DFT results

monoclinic La₄SnI₅ [C2/m] by r2SCAN+rVV10 → elongation of the equilibrium crystal habit 1.81, particle flatness (Wulff model) 1.163, area fraction of the dominant facet family in the Wulff shape 40 %, average surface energy γ_avg of the Wulff particle 0.32 J m⁻², formation energy at a particle size of 5 nm -1.353 eV/atom, equilibrium morphology sphericity 0.81
Na2MoO4 [Fd-3m], neutral O vacancy by HSE06 hybrid DFT → ΔM_tot per vacancy 0.00 Bohr magnetons
orthorhombic CuPS [Pnma] by the study of doping limits (r2SCAN+rVV10, against HSE06's band edges) → n-type doping limit below the conduction band minimum -0.14 eV, Fermi-level limit for hole doping, measured upward from the top of the valence band -1.56 eV
trigonal K₃Tl(TeO₃)₂ [P3̄], (112̄2) face by r2SCAN meta-GGA → specific surface energy 0.2 J m⁻²
thortveitite-type Co₂As₂O₇ by r2SCAN meta-GGA → net magnetization 0.0 μ_B/atom
tetragonal Ra₈HfZr₇O₂₄ [I4/mmm] by r2SCAN meta-GGA → energy to create one oxygen vacancy on a crystal facet 5.92 eV
Y2Ru2O7 [Fd-3m], pH: 7 by a Pourbaix diagram (r2SCAN, with tabulated energies of ions and oxides) → Gibbs free energy relative to the stable Pourbaix phases at 0 V and pH 7 0.45 eV/atom, proportion of atoms other than O and H forming aqueous or gaseous species at 0 V and pH 7 50 %, volume of oxygen-bearing solid decomposition products relative to the original volume at 0 V and pH 7 0.0
Ti2MoB2 [P4/mbm], (201) surface by r2SCAN meta-GGA → WF 4.2 eV
Sn2WO5 [P21/c], interstitial H by the study of a defect in HSE06 (with r2SCAN+rVV10's lattice and size correction) → defect acceptor charge transition level (CTL) relative to E_V from the HSE06 hybrid functional 2.67 eV, deepest defect energy level above the VBM or below the CBM, whichever is closer (DFT-HSE06) 0.86 eV, interstitial H donor level below the CBM (HSE06) 0.86 eV, formation energy of interstitial H⁺ at the valence band maximum (HSE06, relative to H₂ gas) -0.90 eV
orthorhombic Na₂MgTe₂ [Ibam] by r2SCAN meta-GGA → mass per unit volume 3.46 g/cc, E_hull (compound itself excluded from the hull) 17 meV per atom, E_coh per atom 2.77 eV/atom
2H-ZnS by DD-RSH-CAM with spin-orbit coupling → calculated VBM–CBM gap 4.1 eV [experiment: band gap 3.91 eV (2H, 2 K, gap at Gamma)]
triclinic ordered Hf₀.₇₅Ti₀.₂₅O₂ [P1̄] by HSE06 hybrid DFT → calculated minimum direct band gap 4.66 eV, calculated E_g (with SOC) 4.59 eV